DFT results

YRu₂Li₃ (#191) / rev-vdW-DF2 / density of states within about 0.2 eV of the Fermi energy 0.796 states/eV per atom / spin polarization near the Fermi level -12.17 % / largest on-site spin moment 0.326 μB
CaIrO3-type Fe₂O₃ / PBEsol / density of states within about 0.2 eV of the Fermi energy 0.852 states/eV per atom / spin polarization near the Fermi level -90.01 % / largest on-site spin moment 3.713 μB [experiment: Fe2O3 (α, R-3c): ordered moment 4.9 μB (for Fe)]
Mg₂ZrCu (#63) / r2SCAN / average volume per atom 19 Å³ per atom
SrMg₂NiF₈ (#10), FM configuration / PBEsol / magnetic moment per atom 0.2 μ_B/atom
Sr₂PtHg (#160) / HSE06 / average volume per atom 37 Å³ per atom
Sn₂SeTe (#8), with the lattice vectors of Pb₂SeTe / r2SCAN+rVV10 / conduction-band effective mass 0.22 m0
BaLaCuS2Se (Cmcm), -1.5% biaxial strain in the (100) plane / SevenNet-l3i5 (machine-learned potential) / average volume per atom 26 Å³ per atom
InBiSb₂S₃Te₃ (#8), Cm-type order, 67% pairs of dissimilar atoms / rev-vdW-DF2 / enthalpy of formation -0.3 eV atom⁻¹
Ga₄AlP₅ (#119) / optB88-vdW / average volume per atom 21 Å³ per atom
TaP (#109) / N12-SX / average volume per atom 16 Å³ per atom
NaGaS₂ (#122) / PET-OMat-S (machine-learned potential) / polycrystalline shear modulus in the Voigt-Reuss-Hill approximation 13.65 GPa / VRH Young's modulus 36.24 GPa / C11 70.80 GPa / C12 26.48 GPa / C13 31.13 GPa / C33 31.01 GPa
GeI₃ (#148), under 4 GPa / HSE06+D3 / calculated band gap 2.3 eV
Ce2Pt4ZnPb3 (P-4m2) / r2SCAN / calculated band gap 0.0 eV
V₄CrTe₄ (#87) / HSE06 / calculated band gap 0.7 eV
HfNbAg (#107) / PBEsol / enthalpy of formation 0.0 eV atom⁻¹
CoNiAg (#156) / SevenNet-0 (machine-learned potential) (remark: without LO-TO splitting) / maximum zone-center phonon frequency (no LO-TO splitting) 271 cm⁻¹
V2Cu3Pd3 (Fmmm) / PBEsol+DMFT / calculated band gap 0.0 eV
BiAs₂SbSe₂Te₄ (#6) / r2SCAN+rVV10 / average volume per atom 29 Å³ per atom
C₁₄H₆Br₂O₂ (#2), under 4 GPa / rVV10 / maximum distance from C to its first-shell neighbors 1.471 angstrom / ΔV/V0 -13.85 %
PbTi₂SnO₆ (#38), uniaxial [100] strain of -1.5% / SevenNet-l3i5 (machine-learned potential) / average volume per atom 14 Å³ per atom
InSb (#53) / AM05 (remark: doubtful: it includes the strain energy of another functional's geometry) / enthalpy of formation 0.1 eV atom⁻¹ [experiment: InSb (F-43m): formation enthalpy -30.5 kJ/mol]
Rh₃Ni₅ (#119) / r2SCAN (remark: doubtful) / polycrystalline shear modulus in the Voigt-Reuss-Hill approximation 104.8 GPa / VRH Young's modulus 271.9 GPa / C11 306.5 GPa / C12 189.3 GPa / C13 175.3 GPa / C33 314.8 GPa
tausonite (SrTiO₃), [001], [110] shear strain component = +4.5% / PBEsol / photon energy at which the absorption coefficient reaches 10 μm⁻¹ 2.583 eV / refractive index at 589 nm 2.927 / 589 nm extinction coefficient 0.051 / refractive index at 193 nm 1.939 [experiment: unstrained SrTiO3 (cubic perovskite, Pm-3m): refractive index 2.38 (at 633 nm, 298 K)]
ZnTa₂O₆ (#136) / PBEsol / enthalpy of formation -2.6 eV atom⁻¹